Computed values

DFT-LDA predicts that TiCo2Sn (P4/mmm) (-1% biaxial strain in the (001) plane) has a magnetization M of 0.30 μB/atom. Measurements on unstrained TiCo2Sn (L2_1 full Heusler, Fm-3m) find a saturation moment per atom of 0.4875 μB.